crystal; space group; functional; remark; highest optical phonon frequency at Γ [cm^-1]; observed
Cu₇Au; Fm3̄m; GFN1-xTB (tight binding); without LO-TO splitting; 158; -
CdIn₆Eu₂; P3̄m1; DFT (PBEsol); without LO-TO splitting; 168; -
SnSr₆SiNF; F4̄3m; PET-MAD-S 1.6 (machine-learned potential); without LO-TO splitting; 381; -
Sn₂InAuCu; P3m1; PET-OMat-S (machine-learned potential); without LO-TO splitting; 173; -
CdAgCsTe₂; I4̄m2; DFT (PBEsol); without LO-TO splitting; 141; -
ScGaSi2; P-3m1; SevenNet-l3i5 (machine-learned potential); without LO-TO splitting; 348; -
UAl3; Pm-3m; SevenNet-0 (machine-learned potential); "not the ground state; without LO-TO splitting"; 235; -
Rh₉CrV₂; P4/mmm; DFT (PBEsol); without LO-TO splitting; 258; -
Zn₃Cd₂S₃Se₂; R3m; SevenNet-l3i5 (machine-learned potential); without LO-TO splitting; 307; -
rutile HfO₂; -; DFT (PBEsol); without LO-TO splitting; 799; HfO2 (P21/c): highest zone-centre phonon = 773 cm⁻¹ (Raman scattering)
KBi2NbS6; C2/m; SevenNet-0 (machine-learned potential); without LO-TO splitting; 468; -
BiTiBaNaO₆; F4̄3m; DFT (PBEsol); without LO-TO splitting; 763; -